Calculated properties

| compound | symmetry | system | functional | remark | result | expt. |
|---|---|---|---|---|---|---|
| Ba2ZrTiO6 | P4/mmm | - | hybrid DFT (HSE06) | - | calculated VBM–CBM gap 3.7 eV | Ba2ZrTiO6 (alloy, Pm-3m): band gap 3.3 eV (diffuse reflectance) |
| SnBrI | P3m1 | on the lattice of PbBrI | HSE06@PBE | - | calculated VBM–CBM gap 2.5 eV | - |
| MgTiO₃ (magnesium titanium trioxide) | C2/c, No. 15 | - | DFT (PBEsol) | doubtful | mh* (harmonic average over directions) 2.961 m_0 | - |
| demicheleite-(Br) (BiSBr) | Pnma | +2% biaxial strain in the (010) plane, other dimensions held | PET-MAD-S 1.6+D3(BJ) (machine-learned potential) | - | total energy per atom referenced to zero strain 2.954 meV per atom; direction-averaged in-plane stress σip (positive for tension) 0.818 GPa | - |
| GaAl₂N₃ (gallium aluminum nitride) | P3̄m1, No. 164 | +1.2% biaxial strain in the (0001) plane | HSE06@PBE | - | calculated VBM–CBM gap 3.1 eV | GaAl2N3 (alloy, P63mc): band gap 4.87 eV (film, optical transmittance and reflectance) |
| RuNi₃N (ruthenium nickel nitride) | C2/m, No. 12 | - | DFT (PBE) | - | average first-shell bond length around the Ni site 1.885 Å | - |
| Zr₂Fe₃Ge (zirconium iron germanide) | P6₃/mmc, No. 194 | +3% uniaxial strain along [0001] | WC | - | calculated VBM–CBM gap 0.0 eV | - |
| half-Heusler BiCoZr | - | -1% uniaxial strain along [001] | MACE-MPA-0 (machine-learned potential) | without LO-TO splitting | highest Γ-point phonon frequency 226 cm^-1 | - |
| quartz (silicon(IV) oxide) | P3₂21, No. 154 | +0.5% biaxial strain in the (0001) plane | DFT (PBEsol) | - | total energy per atom referenced to zero strain 0.096 meV per atom; direction-averaged in-plane stress σip (positive for tension) 0.367 GPa | - |
| InAuO | P4/mmm | - | WC | doubtful: it relaxed to a cell whose proportions differ from the given one's by over 8% | atomic volume 17 A^3/atom | - |
| LaMnO3 | Pm-3m | at 12 GPa | vdW-DF-cx | - | net spin moment 0.7 Bohr magnetons per atom | - |
| HfZr₂O₆ (hafnium zirconium oxide) | P3̄m1, No. 164 | at 2 GPa | DFT (r2SCAN) | - | calculated direct band gap 4.194 eV | - |
| AlSb | Pm-3m | - | MACE-MPA-0 (machine-learned potential) | - | atomic volume 22 A^3/atom | AlSb (F-43m): volume 28.86 Å³/atom (diffraction) |
| InGa₂Al₂Sb₅ (indium gallium aluminum antimonide) | Imm2, No. 44 | - | MACE-MPA-0 (machine-learned potential) | without LO-TO splitting | highest Γ-point phonon frequency 288 cm^-1 | - |
| GeIr₃PtSi₃ | Pm, No. 6 | - | DFT (PBE) | doubtful: it includes the strain energy of another functional's geometry | heat of formation -0.6 eV/atom | - |
| TaO₂Br (tantalum dioxide bromide) | P4/mmm, No. 123 | - | PBE0@PBE | - | calculated direct band gap 4.194 eV | - |
| Fe2CoPt | Amm2 | - | EAM (force field) | - | atomic volume 12 A^3/atom | - |
| MgCu₂O₄ (magnesium copper oxide) | I4₁/a, No. 88 | at 1.5 GPa | DFT (PBE) | - | mh* (harmonic average over directions) 2.898 m_0 | - |
| HfSSe | P3m1, No. 156 | - | PBE+D3(BJ) | - | lowest Γ-point phonon frequency excluding acoustic modes (imaginary reported as negative) 109.0 cm^-1 | - |
| cubic Laves phase HfZn₂ | - | - | DFT (PBEsol) | - | lowest Γ-point phonon frequency excluding acoustic modes (imaginary reported as negative) 99.04 cm^-1 | - |
| intermetallic RhCuAl₂ | P4/mmm, No. 123 | - | DFT (PBE) | - | D(E) averaged from about 0.2 eV below to about 0.2 eV above EF 0.306 states/eV per atom; average band velocity magnitude at EF 7.179 10⁵ m/s; G_Hill 65.25 GPa; Hill Young's modulus EH 171.2 GPa; C11 207.3 GPa; C12 120.9 GPa | - |
| HfTaSe₄ (hafnium tantalum selenide) | - | two-dimensional structure, -3% biaxial strain in its plane | PBEsol+SOC | - | electron work function 4.8 eV | - |
| MoSTe | R3m, No. 160 | +2.4% biaxial strain in the (0001) plane, other dimensions held | PBE+D3(BJ) | - | total energy per atom referenced to zero strain 15.39 meV per atom; direction-averaged in-plane stress σip (positive for tension) 4.795 GPa | - |
| W₂MoSi₆ (tungsten molybdenum silicide) | Fmmm, No. 69 | -1.5% uniaxial strain along [001] | DFT (PBEsol) | - | atomic volume 13 A^3/atom | - |